DFT results

formula & space group & system & experimental value & theory & result \\
\hline
Fe2P-type GePd$_2$ & - & aluminum on the palladium site (AlPd) (4-fold site), 16.7% Al-doped & - & r2SCAN meta-GGA & lattice constant a 7.245 Å; lattice constant c 2.999 Å; mean distance from the doped site to its 4 nearest neighbours 2.587 Å; change in volume per atom 0.924 % \\
Cl$_4$MnRb$_2$ & #139 & - & a = 5.049 Å (K2NiF4 type, X-ray powder diffraction) & HSE06 hybrid DFT & lattice constant a 5.084 Å; lattice constant c 16.28 Å \\
Mo$_3$Nb$_2$Ti & #123 & - & - & r2SCAN meta-GGA & lattice constant a 3.201 Å; lattice constant c 9.574 Å \\
Ta2Co & I4/mcm & Sn substituting for Co, 1 in 8 & - & r2SCAN meta-GGA & lattice constant a 6.182 Å; lattice constant c 4.985 Å; mean distance from the doped site to its 10 nearest neighbours 2.733 Å; change in volume per atom 3.806 % \\
InMg$_5$ & #12 & - & - & r2SCAN meta-GGA & lattice constant a 13.25 Å; lattice constant b 4.490 Å; lattice constant c 4.517 Å \\
O$_{11}$SrTa$_4$ & #182 & hafnium on the tantalum site (HfTa) (site 2 of 2), 1-in-8 replacement & - & HSE06 hybrid DFT & lattice constant a 6.331 Å; lattice constant c 12.33 Å; mean distance from the doped site to its 6 nearest neighbours 2.082 Å; change in volume per atom 2.103 % \\
Cd$_8$S$_6$SeTe & #160 & - & - & r2SCAN meta-GGA & lattice constant a 4.235 Å; lattice constant c 83.14 Å \\
Cu$_3$La$_3$Sb$_4$ & #220 & - & a = 9.83 Å & r2SCAN meta-GGA & lattice constant a 9.889 Å \\
ordered Sn$_{0.125}$Ge$_{0.625}$Si$_{0.25}$ & #25 & antimony on the tin site (SbSn), 1-in-4 replacement & - & r2SCAN meta-GGA & lattice constant a 4.057 Å; lattice constant b 8.102 Å; lattice constant c 5.732 Å; mean distance from the doped site to its 4 nearest neighbours 2.631 Å; change in volume per atom 0.441 % \\
Ca2Zn7In & C222 & Cd substituting for Zn (site 3 of 5), 1 in 21 & - & r2SCAN meta-GGA & lattice constant a 6.065 Å; lattice constant b 6.072 Å; lattice constant c 10.71 Å; mean distance from the doped site to its 4 nearest neighbours 2.785 Å; change in volume per atom 1.308 % \\
Cu$_2$O$_3$Sr & #65 & scandium on the copper site (ScCu), 1-in-12 replacement & - & r2SCAN meta-GGA & lattice constant a 3.943 Å; lattice constant b 11.54 Å; lattice constant c 3.501 Å; mean distance from the doped site to its 4 nearest neighbours 2.063 Å; change in volume per atom 0.167 % \\
Al$_4$O$_7$Sr & #15 & hafnium on the strontium site (HfSr), 1-in-4 replacement & - & r2SCAN meta-GGA & lattice constant a 13.10 Å; lattice constant b 9.084 Å; lattice constant c 5.454 Å; change in volume per atom -1.191 % \\
CN$_6$Nb$_6$W & #156 & - & - & r2SCAN meta-GGA & lattice constant a 2.947 Å; lattice constant c 20.12 Å \\
HfNZr$_2$ & #71 & - & - & r2SCAN meta-GGA & lattice constant a 3.351 Å; lattice constant b 4.384 Å; lattice constant c 9.869 Å \\
CuV$_5$ & #10 & - & - & r2SCAN meta-GGA & lattice constant a 4.267 Å; lattice constant b 3.025 Å; lattice constant c 6.389 Å; density 6.798 g/cm³; mean distance to the nearest neighbour 2.497 Å; mean distance from Cu to its 14 nearest neighbours 2.745 Å \\
HgTe$_3$Zn$_2$ & #6 & gallium on the zinc site (GaZn) (site 4 of 4), 1-in-8 replacement & - & r2SCAN meta-GGA & lattice constant a 7.746 Å; lattice constant b 4.445 Å; lattice constant c 10.88 Å; mean distance from the doped site to its 4 nearest neighbours 2.751 Å; change in volume per atom 1.591 % \\
Ta2NbN3 & P-6 & Zr substituting for Ta (3-fold site), 1 in 12 & - & r2SCAN meta-GGA & lattice constant a 5.225 Å; lattice constant c 2.919 Å; mean distance from the doped site to its 3 nearest neighbours 2.104 Å; change in volume per atom 0.520 % \\
chalcopyrite AlCuSe$_2$ & #122 & tin on the copper site (SnCu), 1-in-10 replacement & - & r2SCAN meta-GGA & lattice constant a 5.671 Å; lattice constant c 11.11 Å; mean distance from the doped site to its 4 nearest neighbours 2.861 Å; change in volume per atom 3.317 % \\
ZrAuGe2 & P4/nmm & Al substituting for Ge (next to 4 Ge and 4 Zr), 1 in 16 & - & r2SCAN meta-GGA & lattice constant a 3.911 Å; lattice constant c 9.474 Å; mean distance from the doped site to its 8 nearest neighbours 2.849 Å; change in volume per atom -0.084 % \\
OSn & #19 & fluorine on the oxygen site (FO) (site 2 of 2), 1-in-16 replacement & - & DFT (PBEsol) & lattice constant a 4.861 Å; lattice constant b 5.414 Å; lattice constant c 11.51 Å; mean distance from the doped site to its 3 nearest neighbours 2.345 Å; change in volume per atom -0.538 % \\
GaSb$_2$Ti$_3$Zr$_3$ & #189 & - & - & r2SCAN meta-GGA & lattice constant a 7.254 Å; lattice constant c 3.933 Å \\
BCoNSc & #129 & - & - & r2SCAN meta-GGA & lattice constant a 3.303 Å; lattice constant c 7.272 Å \\
kesterite Cu$_2$S$_4$SnZn & - & gallium on the copper site (GaCu) (site 1 of 2), 1-in-10 replacement & - & r2SCAN meta-GGA & lattice constant a 5.451 Å; lattice constant c 10.92 Å; mean distance from the doped site to its 4 nearest neighbours 2.311 Å; change in volume per atom 2.315 % \\
GePdS$_4$ & #10 & - & - & HSE06+D3 & lattice constant a 5.660 Å; lattice constant b 3.438 Å; lattice constant c 5.932 Å; density 4.421 g/cm³; mean distance to the nearest neighbour 2.359 Å; mean distance from Pd to its 6 nearest neighbours 2.362 Å \\
orthorhombic CuSe & - & bromine on the selenium site (BrSe) (4-fold site), 1-in-18 replacement & - & DFT (PBEsol) & lattice constant a 3.837 Å; lattice constant b 7.009 Å; lattice constant c 17.18 Å; mean distance from the doped site to its 4 nearest neighbours 2.622 Å; change in volume per atom 1.113 % \\
TaC & P63/mmc & Mo substituting for Ta, 1 in 18 & - & r2SCAN meta-GGA & lattice constant a 3.126 Å; lattice constant c 5.522 Å; mean distance from the doped site to its 6 nearest neighbours 2.282 Å; change in volume per atom -0.536 % \\
La2Ir4Ge3Si & C222 & Ga substituting for Ge (4-fold site), 1 in 9 & - & r2SCAN meta-GGA & lattice constant a 6.028 Å; lattice constant b 6.021 Å; lattice constant c 10.18 Å; mean distance from the doped site to its 4 nearest neighbours 2.493 Å; change in volume per atom 0.002 % \\
MgHg3Zn2S6 & Cm & As substituting for S (next to 2 Hg and 2 Zn), 1 in 18 & - & r2SCAN meta-GGA & lattice constant a 15.08 Å; lattice constant b 4.022 Å; lattice constant c 9.561 Å; mean distance from the doped site to its 4 nearest neighbours 2.505 Å; change in volume per atom 0.677 % \\
perovskite LaO$_3$Y & - & barium on the yttrium site (BaY), 12.5% Ba-doped & - & HSE06 hybrid DFT & lattice constant a 6.118 Å; lattice constant b 8.681 Å; lattice constant c 5.935 Å; mean distance from the doped site to its 6 nearest neighbours 2.569 Å; change in volume per atom 3.830 % \\
Ca$_4$In$_5$Y & #123 & - & - & r2SCAN meta-GGA & lattice constant a 3.853 Å; lattice constant c 18.77 Å; density 4.906 g/cm³; mean distance to the nearest neighbour 3.296 Å; shortest distance between two atoms 3.268 Å \\
BaGa$_4$ & #139 & - & a = 4.555, c = 10.8 Å (BaAl4 type) & r2SCAN meta-GGA & lattice constant a 4.569 Å; lattice constant c 10.72 Å \\
Er2Si2O7 & C2/m & - & a = 6.853, b = 8.945, c = 4.722 Å (C-type thortveitite, monoclinic, 4 K, neutron powder diffraction, on the paper's own axes), density 5.78 g/cm³ (type C (monoclinic), powder, 293 K, pycnometer) & DFT (PBEsol) & lattice constant a 6.834 Å; lattice constant b 8.888 Å; lattice constant c 4.737 Å; density 5.924 g/cm³; mean distance to the nearest neighbour 1.743 Å; β of the conventional cell 101.6 ° \\